Calculated properties

Compound; Space group; Functional; Result; experiment
InRu5Sc6; #71; DFT-r2SCAN; "colour CIELAB (L*) 73; colour CIELAB (a*) 3; colour CIELAB (b*) 5; colour CIELAB (C*) 6"; -
LiCdPO4; Pnma; r2SCAN with spin–orbit coupling; "valence spin splitting 0.00 meV; valence spin splitting coefficient α 0.00 eV Å; conduction spin splitting 0.00 meV; conduction spin splitting coefficient α 0.00 eV Å"; -
B2Ni5O10V; #26; r2SCAN+U; net moment 0.00 μB/atom; -
high-pressure hexagonal CLi2O3; -; DFT-HSE06; theoretical band gap 5.79 eV; CLi2O3 (C2/c): optical gap 7.5 eV (roughly, between 7.1 and 7.6 eV by the onset's assumed shape, at 295 K, by reflection electron energy loss spectroscopy)
F6Mn2Sn; #162; r2SCAN+U; volume 15.0 Å³/atom; -
CoN2Sr2; #139; DFT-r2SCAN; "elastic constant (C11) 120 GPa; elastic constant (C12) 46.1 GPa; elastic constant (C13) 44.7 GPa; elastic constant (C33) 183 GPa; elastic constant (C44) 32.8 GPa; elastic constant (C66) 54.5 GPa"; -
Co2Rh3Pt4; C2/m; DFT-r2SCAN; states at the Fermi level 0.89 per eV per atom; -
MgZn11Al; C2/m; DFT-r2SCAN; "field gradient Vzz (Mg) 0.22 ×10²¹ V/m²; field gradient's asymmetry (Mg) 0.34; quadrupole coupling size (Mg) 1.04 MHz; highest NQR line (Mg) 0.307 MHz; field gradient Vzz (Al) 0.54 ×10²¹ V/m²; field gradient's asymmetry (Al) 0.18"; -